Calculated properties

According to PET-OMAD-S (machine-learned potential), tetragonal TaPt (space group P4/mmm) has a G_Hill of 120.8 GPa, a modulus of elasticity (Hill average) of 309.5 GPa, a C11 of 428.7 GPa, a C12 of 97.62 GPa, a C13 of 166.3 GPa and a C33 of 409.7 GPa.

At the DFT-LDA level, TiSi2-type RuAl2 shows a G_Hill of 114.8 GPa, a modulus of elasticity (Hill average) of 286.4 GPa, a polycrystalline Poisson's ratio ν (Hill average) of 0.247, a longitudinal sound velocity v_l (polycrystalline) of 7.306 km/s, a transverse sound velocity v_t of the polycrystalline aggregate of 4.233 km/s and a Debye characteristic temperature from elastic data of 589.0 K. In experiments on RuAl2 (Fddd), the Debye temperature is 520 K (orthorhombic TiSi2 type, ceramic, from elastic constants, ultrasonic pulse echo).

At the GFN1-xTB (tight binding) level, Al2PAs (space group R-3m) shows a G_Hill of 22.97 GPa, a modulus of elasticity (Hill average) of 60.23 GPa, a C11 of 78.54 GPa, a C12 of 32.95 GPa, a C13 of 33.30 GPa and a C33 of 135.7 GPa.

At the PET-OMAD-S (machine-learned potential) level, orthorhombic AuPd (space group Pmmn) shows a G_Hill of 44.04 GPa, a modulus of elasticity (Hill average) of 122.1 GPa, a polycrystalline Poisson's ratio ν (Hill average) of 0.387, a longitudinal sound velocity v_l (polycrystalline) of 3.854 km/s, a transverse sound velocity v_t of the polycrystalline aggregate of 1.656 km/s and a Debye characteristic temperature from elastic data of 222.6 K.

According to PET-OMAD-S (machine-learned potential), HfSnO4 (space group P2/c) has a G_Hill of 41.95 GPa, a modulus of elasticity (Hill average) of 116.2 GPa, a polycrystalline Poisson's ratio ν (Hill average) of 0.385, a longitudinal sound velocity v_l (polycrystalline) of 5.558 km/s, a transverse sound velocity v_t of the polycrystalline aggregate of 2.406 km/s and a Debye characteristic temperature from elastic data of 337.4 K.

At the DFT (PBEsol) level, rhombohedral Sr2CuO2Br (space group R-3m) shows a G_Hill of 19.47 GPa, a modulus of elasticity (Hill average) of 52.09 GPa, a C11 of 85.62 GPa, a C12 of 43.92 GPa and a C13 of 34.55 GPa.

At the DFT (PBEsol) level, triclinic Ag2InGaSeTe3 (space group P1) shows a G_Hill of 16.08 GPa, a modulus of elasticity (Hill average) of 43.46 GPa, a highest zone-center phonon frequency of the computed cell of 216.8 cm⁻¹, a mixing energy relative to Ag2In2SeTe3 and Ag2Ga2SeTe3 in the C2 structure of 1.340 meV per atom, a polycrystalline Poisson's ratio ν (Hill average) of 0.351 and a longitudinal sound velocity v_l (polycrystalline) of 3.425 km/s.

At the r2SCAN meta-GGA level, orthorhombic gallium monoarsenide (space group Cmc21) shows a G_Hill of 46.67 GPa, a modulus of elasticity (Hill average) of 115.2 GPa, a polycrystalline Poisson's ratio ν (Hill average) of 0.234, a longitudinal sound velocity v_l (polycrystalline) of 5.047 km/s, a transverse sound velocity v_t of the polycrystalline aggregate of 2.974 km/s and a Debye characteristic temperature from elastic data of 346.2 K. Measurements on GaAs (F-43m) find a shear modulus of 46.6 GPa, a Young's modulus of 117 GPa, a Poisson's ratio of 0.24, a longitudinal speed of sound of 5.24 km/s, a transverse speed of sound of 3.35 km/s (single crystal, 300 K, piezoelectrically active shear mode) and a Debye temperature of 345 K (calorimetric, low-temperature T^3 limit of the heat capacity).

At the rVV10 level, triclinic Ga2Si4O11 (space group P-1) shows a G_Hill of 30.86 GPa, a modulus of elasticity (Hill average) of 79.71 GPa and a polycrystalline Poisson's ratio ν (Hill average) of 0.291.

According to PET-OMat-S (machine-learned potential), rhombohedral GaAl2BAs4 (space group R3m) has a G_Hill of 42.74 GPa, a modulus of elasticity (Hill average) of 106.9 GPa, a C11 of 128.1 GPa, a C12 of 43.17 GPa, a C13 of 35.92 GPa and a C33 of 159.8 GPa.

According to MACE-MPA-0 (machine-learned potential), tetragonal CaZnRuSi2 (space group I-4m2) has a G_Hill of 51.02 GPa, a modulus of elasticity (Hill average) of 132.4 GPa, a C11 of 149.8 GPa, a C12 of 73.09 GPa, a C13 of 89.88 GPa and a C33 of 190.2 GPa.

At the PET-OMat-S+D3(BJ) (machine-learned potential) level, monoclinic Rb4Sn3GeSb2Bi2 (space group Cm) shows a G_Hill of 11.39 GPa, a modulus of elasticity (Hill average) of 29.39 GPa, a highest zone-center phonon frequency of the computed cell of 189.3 cm⁻¹, a mixing energy relative to Rb2Sn2SbBi and Rb2Ge2SbBi in the P3m1 structure of 6.258 meV per atom, a polycrystalline Poisson's ratio ν (Hill average) of 0.291 and a longitudinal sound velocity v_l (polycrystalline) of 2.723 km/s.

At the PET-OMat-S (machine-learned potential) level, tetragonal Ni5GeGa (space group P4/mmm) shows a G_Hill of 56.08 GPa, a modulus of elasticity (Hill average) of 150.5 GPa, a C11 of 215.4 GPa, a C12 of 114.8 GPa, a C13 of 145.6 GPa and a C33 of 182.7 GPa.

At the DFT (PBEsol) level, tetragonal magnesium gallium selenide (space group P-42m) shows a G_Hill of 19.41 GPa, a modulus of elasticity (Hill average) of 50.21 GPa, a C11 of 62.37 GPa, a C12 of 45.29 GPa and a C13 of 26.96 GPa.

According to MACE-MPA-0 (machine-learned potential), Cs2RbI3 (space group P-3m1) has a G_Hill of 4.93 GPa, a modulus of elasticity (Hill average) of 12.82 GPa, a C11 of 17.78 GPa, a C12 of 7.13 GPa, a C13 of 8.11 GPa and a C33 of 13.81 GPa.

According to PET-OMat-S (machine-learned potential), ZnHfBi (space group P4/nmm) has a G_Hill of 22.63 GPa, a modulus of elasticity (Hill average) of 60.94 GPa, a C11 of 83.34 GPa, a C12 of 62.57 GPa, a C13 of 50.82 GPa and a C33 of 99.74 GPa.